Calculated properties

Formula & Space group & System & Method & Elastic constant C13 [GPa] & Elastic constant C33 [GPa] & Elastic constant C44 [GPa] & Poisson's ratio (Hill average) & Longitudinal speed of sound in a polycrystal [km/s] & Transverse speed of sound in a polycrystal [km/s] & measured \\
\hline
Li$_{2}$SbPO$_{6}$ & R$\bar{3}$ & - & vdW-DF-C09 & 133.7 & 235.7 & 137.5 & 0.241 & 7.949 & 4.644 & - \\
ScGa$_{2}$AlO$_{6}$ & R3 & - & GGA-PBEsol & 121.5 & 312.8 & 88.94 & 0.302 & 8.050 & 4.289 & - \\
dhcp aluminum & - & initial space group P63/mmc & r2SCAN meta-GGA & 63.25 & 143.8 & 36.11 & 0.309 & 7.194 & 3.779 & Al (Fm-3m): longitudinal speed of sound = 6.4 km/s (isotropic material), transverse speed of sound = 3.04 km/s (polycrystal, 295 K); Al (phase not stated): Poisson's ratio = 0.34 (polycrystal, 73 K, annealed) \\
ScInAlN$_{3}$ & P3m1 & - & GGA-PBE & 87.52 & 416.6 & 101.8 & 0.256 & 7.812 & 4.475 & - \\